DFT results

* CaPbZrTiO6 (space group Pm), +1% biaxial strain in the (010) plane: PBEsol (remark: doubtful) hole conductivity effective mass (directional harmonic mean) 1.989 m_0
* tetragonal HfO6Pb2Ti (space group No. 99): PBE hole conductivity effective mass (directional harmonic mean) 0.523 m_0
* orthorhombic BrCsGeI2 (space group No. 47), +1% [100] uniaxial strain: GLLB-SC hole conductivity effective mass (directional harmonic mean) 0.417 m_0
* Al3B5N8 (space group Cm), +2% uniaxial strain along [100], other dimensions held: r²SCAN (remark: doubtful) hole conductivity effective mass (directional harmonic mean) 0.691 m_0
* tetragonal Hf2O8TiZr (space group No. 115), 3 GPa: PBE (remark: doubtful: the differences between the cells may be largely numerical noise or rounding) hole conductivity effective mass (directional harmonic mean) 1.195 m_0
* monoclinic ordered Ga0.75Al0.25As (space group No. 6), +4.5% shear, axes [001] and [100]: LDA hole conductivity effective mass (directional harmonic mean) 0.137 m_0, strain-induced change in total energy 4.875 meV atom⁻¹, tangential stress 1.562 GPa
* beta-silicon nitride, +1% biaxial strain parallel to (10-10): PBEsol hole conductivity effective mass (directional harmonic mean) 0.992 m_0, strain-induced change in total energy 2.692 meV atom⁻¹, average in-plane stress (σxx + σyy)/2 (tensile > 0) 4.534 GPa
* delafossite copper aluminum oxide (space group No. 166), -1.6% biaxial strain parallel to (0001): r²SCAN (remark: doubtful) hole conductivity effective mass (directional harmonic mean) 1.959 m_0; vs observed: unstrained CuAlO2 (delafossite 3R, R-3m): hole mass 0.9 m_e (single crystal, in the basal plane, 300 K, ARPES)
* tetragonal CaO6SrTi2 (space group No. 121), (001) in-plane biaxial strain of -3.6%, no out-of-plane cell relaxation: BLYP hole conductivity effective mass (directional harmonic mean) 0.930 m_0
* orthorhombic Al3La2O9Y (space group No. 65), +2.4% biaxial strain parallel to (001): PBEsol (remark: doubtful) hole conductivity effective mass (directional harmonic mean) 0.852 m_0
* CdMnSe2 (space group Pm): PBEsol (remark: doubtful) hole conductivity effective mass (directional harmonic mean) 0.401 m_0
* hexagonal Be3Na2S4 (space group No. 187), -1.2% biaxial strain parallel to (0001): PBE (remark: doubtful) hole conductivity effective mass (directional harmonic mean) 0.704 m_0
* trigonal GaIn3S2Se2 (space group No. 156), -3.6% biaxial strain parallel to (0001): LDA hole conductivity effective mass (directional harmonic mean) 0.406 m_0
* PAsO4 (space group Pnma), -2% biaxial strain in the (100) plane: r²SCAN+D3(BJ) hole conductivity effective mass (directional harmonic mean) 3.493 m_0, strain-induced change in total energy 5.730 meV atom⁻¹, average in-plane stress (σxx + σyy)/2 (tensile > 0) -3.438 GPa
* monoclinic GeHf2N4 (space group No. 6): LDA (remark: doubtful) hole conductivity effective mass (directional harmonic mean) 2.111 m_0
* monoclinic InNa5S2Se2 (space group No. 4): PBEsol hole conductivity effective mass (directional harmonic mean) 0.553 m_0
* rhombohedral Al2HfO6Sr (space group No. 155): LDA (remark: doubtful) hole conductivity effective mass (directional harmonic mean) 1.998 m_0
* BaSrF4 (space group P4/mmm): TPSS (remark: doubtful) hole conductivity effective mass (directional harmonic mean) 3.106 m_0
* MoSTe, sheet, +2% uniaxial strain along a shortest lattice vector: PBEsol hole conductivity effective mass (directional harmonic mean) 3.425 m_0, strain-induced change in total energy 4.021 meV atom⁻¹, uniaxial stress (tension positive) 1.957 N/m
* tetragonal ordered Mg0.6Zn0.4Se (space group No. 139), 20 GPa: r²SCAN+rVV10 hole conductivity effective mass (directional harmonic mean) 0.386 m_0
* tetragonal BaTiO3 (space group P4mm), at 2.5 GPa: PBE (remark: doubtful) hole conductivity effective mass (directional harmonic mean) 1.206 m_0
* ordered MoS0.5Se1.5, atomically thin sheet, strained -1.5% along both in-plane axes: PBEsol hole conductivity effective mass (directional harmonic mean) 0.702 m_0, strain-induced change in total energy 7.058 meV atom⁻¹, average in-plane stress (tensile positive) -2.405 N/m
* anatase TiO2 (space group I41/amd): LDA hole conductivity effective mass (directional harmonic mean) 1.364 m_0; vs observed: hole mass 0.8 m_e (anatase, 298 K)
* InScZnO4 (space group R3m), at 8 GPa: LDA hole conductivity effective mass (directional harmonic mean) 1.812 m_0
* PbFCl-type zirconium oxysulfide, -3.6% biaxial strain parallel to (110): PBEsol hole conductivity effective mass (directional harmonic mean) 0.485 m_0, strain-induced change in total energy 43.11 meV atom⁻¹, average in-plane stress (σxx + σyy)/2 (tensile > 0) -15.04 GPa
* trigonal AlCuFN (space group No. 156): WC (remark: doubtful) hole conductivity effective mass (directional harmonic mean) 3.866 m_0
* trigonal AlAs3Ga2 (space group No. 156): GLLB-SC hole conductivity effective mass (directional harmonic mean) 0.186 m_0
* trigonal AlBN2 (space group No. 156), -1% [11-20] uniaxial strain: PBEsol+D3(BJ) hole conductivity effective mass (directional harmonic mean) 0.861 m_0, strain-induced change in total energy 0.987 meV atom⁻¹, uniaxial stress (tension positive) -3.864 GPa
* rhombohedral In3N7Sc3Y (space group No. 160): SCAN hole conductivity effective mass (directional harmonic mean) 0.426 m_0
* cubic BaF3K (space group No. 221): WC (remark: doubtful) hole conductivity effective mass (directional harmonic mean) 1.712 m_0
* rhombohedral Ag7LiO4 (space group No. 166): mBJ hole conductivity effective mass (directional harmonic mean) 0.734 m_0
* InSbSe3, atomically thin sheet: optB86b-vdW hole conductivity effective mass (directional harmonic mean) 0.390 m_0